First-principles data

PBEsol run on LuBi₃O₄Br₄ [I4mm] finished: calculated band gap = 2.26 eV
DSH run on RbCdTlCl₆ [P312] finished: calculated band gap = 5.73 eV
r2SCAN run on AuAsO₄ [C2/c], using the AuPO₄ cell parameters finished: calculated band gap = 2.46 eV
HSE06 run on orthorhombic RuB₂, (100) plane strained biaxially by +0.5% finished: calculated band gap = 0.00 eV [expt.: unstrained RuB2 (orthorhombic layered, puckered boron honeycomb, Pmmn): band gap = 0 eV (metallic, no gap)]
r2SCAN run on Ba₂AgAs [R3̄m] finished: calculated band gap = 0.88 eV
PBEsol+DMFT run on NbTaW₂Si₂ [Fmm2], using the HfTaW₂Si₂ cell parameters finished: calculated band gap = 0.00 eV
HSE06 run on Zn₄S₃Te [R3m], under uniaxial strain of -1.5% in the [0001] direction finished: calculated band gap = 1.26 eV
HSE03 run on HfMoSi₂C₄ [P3m1], (0001) plane strained biaxially by -2% finished: calculated band gap = 0.00 eV
HISS run on In₂GaAs₂Bi [Cm], using the In₂GaAs₂Sb cell parameters finished: calculated band gap = 0.00 eV
r²SCAN+SOC run on Sr₂PtCu₃ [R3̄m] finished: calculated band gap = 0.00 eV
HSE06 run on Cd₃Pt₄Zn [I4/mmm] finished: calculated band gap = 0.00 eV
HSE06 run on CdPbF₆ [R3̄], using the ZnPbF₆ cell parameters finished: calculated band gap = 4.39 eV
HISS run on CuAgZnSiSTe₃ [P1] finished: calculated band gap = 1.53 eV
HSE06 run on HfZr5N6 [P4/mmm] finished: calculated band gap = 0.00 eV
HSE06 run on BaMgPF [P4/nmm] finished: calculated band gap = 2.48 eV
SG4 run on Ga₂AlNAs₂ [P3m1] finished: calculated band gap = 0.00 eV
HSE06 run on AlB₄P₅ [R3m] (remark: doubtful) finished: calculated band gap = 0.34 eV
r2SCAN run on MnAlF5 [Immm], +0.8% biaxial strain in the (100) plane finished: calculated band gap = 3.84 eV
TASK run on In₂GaAsSb₂ [Imm2] (remark: doubtful: the gap is so narrow that the bands may be crossed or inverted) finished: calculated band gap = 0.11 eV
HSE06 run on TaNbAgNi [P4mm] finished: calculated band gap = 0.00 eV
TASK run on Rb₃NaI₄ [Cmmm] finished: calculated band gap = 6.75 eV
PBEsol run on AgCuAl2O4 [P-6m2], -1.2% biaxial strain in the (0001) plane finished: calculated band gap = 1.20 eV
M06-SX run on Pb₃Ge₃Si₂ [Pmm2] finished: calculated band gap = 0.00 eV
HSE06 run on CdSn₃Se₄ [P4/mmm], +1.5% [100]/[001] shear strain finished: calculated band gap = 0.00 eV